C20H18N2O8 (P-1): theory against experiment

Volume. Calculations give 9.12 Å³/atom with r2SCAN+rVV10. In the lab it is 9.98 Å³/atom (296 K, diffraction), 9.75 Å³/atom (293 K, diffraction) and 9.65 Å³/atom (293 K, diffraction).